crystal, symmetry, case, method, result, measured
V2O3F, Imma, -, r²SCAN+U, mean atomic volume 10.5 A^3/atom, -
Sc3Ni4Ge4, Immm, -, DFT-r2SCAN, mean atomic volume 14.9 A^3/atom, -
CaCl2Cs2H2, I4/mmm, -, DFT-HSE06, magnetic moment per atom 0.00 μB/atom, -
CrFeLuSi2, P4/nmm, -, DFT-r2SCAN, mean atomic volume 15.5 A^3/atom, -
Nb2RuSi, Cmmm, -, DFT-r2SCAN, E_f -0.24 eV atom⁻¹, -
F6Li2Ni, P42/mnm, -, r²SCAN+U, mean atomic volume 9.8 A^3/atom, -
CsCl-type RuV, -, -, DFT-r2SCAN, mean atomic volume 13.4 A^3/atom, volume = 13.50 Å³/atom (diffraction)
Fe2SiW, Fm-3m, -, DFT-r2SCAN, maximum atomic magnetic moment μ_max 1.50 Bohr magnetons; J_s 0.00 T; absolute spin polarisation at the Fermi level 0.0 %; ferromagnetic stabilization energy relative to the lowest competing magnetic order -26 meV per magnetic atom, -
CrF8Sn, Cmmm, -, r²SCAN+rVV10, volumetric mass density 4.49 g/cm^3; decomposition energy ΔE_d (compound minus competing phases) 35 meV/atom; E_coh per atom 4.10 eV atom⁻¹, -
AlEuLiO3, Cc, -, DFT-r2SCAN, theoretical band gap E_g 0.52 eV, -
CuFeO(AsO4), C2/c, species: O2, r²SCAN+rVV10, decomposition energy per O2 released 2.90 eV per molecule; first-stage gravimetric O2 release capacity 2.3 %, -
F5K2Mn, C2/m, -, r²SCAN+U, volumetric mass density 2.70 g/cm^3; decomposition energy ΔE_d (compound minus competing phases) 12 meV/atom, F5K2Mn (phase not stated): density = 2.985 g/cm³ (298 K)
Br4H2Sr3, P21/m, -, DFT-PBE, volumetric mass density 4.06 g/cm^3; decomposition energy ΔE_d (compound minus competing phases) 33 meV/atom; E_coh per atom 3.27 eV atom⁻¹, -
Al3In2P5, I-4m2, -, r²SCAN+rVV10, volumetric mass density 3.47 g/cm^3; decomposition energy ΔE_d (compound minus competing phases) 14 meV/atom; E_coh per atom 3.99 eV atom⁻¹, -
CsCuF3, Pbcn, compare: structure, PBE against the same structure, ΔE_PBE relative to the trial's reported lower-energy structure 13 meV/atom, -
double perovskite Ba2InO6Sb, -, -, r²SCANh, E_f -2.42 eV atom⁻¹, -
Ca2NaP, R-3m, -, DFT-HSE06, E_f -0.69 eV atom⁻¹, -
F6MnRe, C2/m, -, r²SCAN+U, volumetric mass density 4.80 g/cm^3; decomposition energy ΔE_d (compound minus competing phases) 8 meV/atom, -
Na3NbO4, P2/c, -, DFT-r2SCAN, volumetric mass density 3.90 g/cm^3; E_coh per atom 5.06 eV atom⁻¹, "Na3NbO4 (form A, monoclinic, C2/m): density = 3.84 g/cm³ (X-ray density, Z = 8, X-ray powder diffraction)"
Tl4MnS3, P-3m1, -, DFT-r2SCAN, magnetic moment per atom 0.00 μB/atom, -
B3O6Y, R3, -, DFT-r2SCAN, modulus of rigidity (G) 100 GPa; Young modulus 254 GPa, -
BiLaNa2S4, C2, -, r²SCAN+rVV10, volumetric mass density 4.46 g/cm^3; decomposition energy ΔE_d (compound minus competing phases) 7 meV/atom; E_coh per atom 4.17 eV atom⁻¹, -
Mn2SSe, P-6m2, -, DFT-r2SCAN, volumetric mass density 4.99 g/cm^3; decomposition energy ΔE_d (compound minus competing phases) 35 meV/atom; E_coh per atom 3.98 eV atom⁻¹, -
Br6HgMgRb2, P4/m, -, DFT-r2SCAN, magnetic moment per atom 0.00 μB/atom, -